We ran r²SCAN on V6Cr3Mn (P21/m) and found that its highest magnetic moment on any atom is 2.12 μB, its saturation magnetisation μ_0M_s is 0.00 T and its magnitude of the spin polarisation P at the Fermi energy is 0.00 %.
We ran r²SCAN on millerite (NiS) (R3m) and found that its highest magnetic moment on any atom is 0.57 μB, its saturation magnetisation μ_0M_s is 0.00 T, its magnitude of the spin polarisation P at the Fermi energy is 0.00 % and its E(lowest non-FM order) − E(FM) is -4.7 meV per magnetic atom. Experiment gives NiS (nickel arsenide structure, P63/mmc) an ordered moment of 1.7 μB (for Ni, low-temperature antiferromagnetic phase).
When Ta2Cr (I4/mmm) is calculated with r2SCAN+rVV10, the highest magnetic moment on any atom is 0.58 μB, the saturation magnetisation μ_0M_s is 0.10 T, the magnitude of the spin polarisation P at the Fermi energy is 36 % and the E(lowest non-FM order) − E(FM) is 8 meV per magnetic atom.
We ran HSE06 on La4CoO8 (Cmmm) (remark: the magnetic order is undecided) and found that its highest magnetic moment on any atom is 0.91 μB, its saturation magnetisation μ_0M_s is 0.00 T and its E(lowest non-FM order) − E(FM) is -1 meV per magnetic atom.
When Ru2Be2Ga (I4/mmm) is calculated with r²SCAN (remark: the magnetic order is undecided), the highest magnetic moment on any atom is 0.25 μB, the saturation magnetisation μ_0M_s is 0.00 T, the magnitude of the spin polarisation P at the Fermi energy is 0.00 % and the E(lowest non-FM order) − E(FM) is -2 meV per magnetic atom.
When Fe2Ga2Se5 (P-3m1) is calculated with r2SCAN+rVV10, the highest magnetic moment on any atom is 3.35 μB and the saturation magnetisation μ_0M_s is 0.00 T.
We ran r²SCAN on Ti4Rh4InSb3 (P-43m) and found that its highest magnetic moment on any atom is 0.50 μB, its saturation magnetisation μ_0M_s is 0.10 T, its magnitude of the spin polarisation P at the Fermi energy is 71 % and its E(lowest non-FM order) − E(FM) is 12 meV per magnetic atom.
We ran r²SCAN on double perovskite Sr2YOsO6 and found that its highest magnetic moment on any atom is 1.37 μB, its saturation magnetisation μ_0M_s is 0.00 T and its E(lowest non-FM order) − E(FM) is -48 meV per magnetic atom. In experiments on it, the ordered moment is 1.91 μB (powder, for Os, neutron diffraction).
We ran r²SCAN on Nb2Ni3Ga (P63/mmc) and found that its highest magnetic moment on any atom is 0.55 μB, its saturation magnetisation μ_0M_s is 0.39 T, its magnitude of the spin polarisation P at the Fermi energy is 41 % and its E(lowest non-FM order) − E(FM) is 14 meV per magnetic atom.
We ran r2SCAN+U on Cu2NiTeO6 (Ibca) and found that its highest magnetic moment on any atom is 1.69 μB, its saturation magnetisation μ_0M_s is 0.00 T and its E(lowest non-FM order) − E(FM) is -9 meV per magnetic atom.
We ran HSE06 on Al15ZrW8O48 (P1) (remark: the magnetic order is undecided) and found that its highest magnetic moment on any atom is 0.43 μB and its saturation magnetisation μ_0M_s is 0.02 T.
We ran r2SCAN+rVV10 on FeIn3Al8Sb12 (P1) and found that its highest magnetic moment on any atom is 3.51 μB, its saturation magnetisation μ_0M_s is 0.00 T and its E(lowest non-FM order) − E(FM) is -40 meV per magnetic atom.